DFT results

RuAl2 [I4/mmm], (101) surface, 14.6 Å film; r2SCAN meta-GGA; computed Eg: 0.00 eV; vs experiment: bulk RuAl2 (Fddd): band gap 0.3 eV (polycrystal, 95% dense, Arrhenius fit of resistivity above 500 K)
monoclinic Hf1 Se6 Ta1 Ti1 [No. 8], 2D sheet, thickness 1 layer; rVV10; computed Eg: 0.00 eV
tetragonal Cu1 Hf1 Pd2(100) surface [No. 139], 3.9 Å thick; HSE06 hybrid DFT; computed Eg: 0.00 eV
monoclinic In2 S3 Te2 [No. 12]; r2SCAN+D4; computed Eg: 0.78 eV
TiSe2 [P63/mmc], sheet, 3 layers; HSE12s; computed Eg: 0.00 eV; vs experiment: TiSe2 (normal phase, 2 trilayers, P-3m1): band gap 0.05 eV (few layers, film, 2 layers, 300 K, ARPES lineshape fitting)
tetragonal Ag4 Te4 Ti1 [No. 121]; revPBE0; computed Eg: 2.32 eV
cubic Al3 Ga1 Sb4 [No. 215]; r2SCAN meta-GGA; computed Eg: 0.74 eV
cubic In1 Pd1 Pt1 Sc1(110) surface [No. 216], 9.2 Å thick; HSE06 hybrid DFT; computed Eg: 0.00 eV
Sn4 Sr3 Zn2, (110)-oriented film, with a thickness of about 9 Å, orientation given in the ordered crystal's own axes; mBEEF; computed Eg: 0.00 eV
tetragonal Bi4 Se1 Y5 [No. 87]; HISS; computed Eg: 0.00 eV
Ca4PdAu2Ag [R-3m], (11-20) surface, 10.1 Å film; HSE06 hybrid DFT; computed Eg: 0.00 eV
monoclinic Hf2 Mo1 Si4 Ti3 [No. 6]; mBEEF; computed Eg: 0.00 eV
tetragonal Al5 Co1 Ta1 Ti3(110) surface [No. 99], 5.9 Å thick; r2SCAN+rVV10; computed Eg: 0.00 eV
monoclinic Al1 As2 In2 Sb1(010) surface [No. 8], 10.8 Å thick; TPSS; computed Eg: 0.87 eV
Ni3 Rh2, (0001)-oriented film, thickness ≈ 10 Å, indexed as {111} in the underlying cubic cell, Pt substituted for the outermost Ni; HSE06 hybrid DFT; computed Eg: 0.00 eV
monoclinic Al1 As4 B1 Ga2(010) surface [No. 8], 3.8 Å thick; r2SCAN+rVV10; computed Eg: 1.82 eV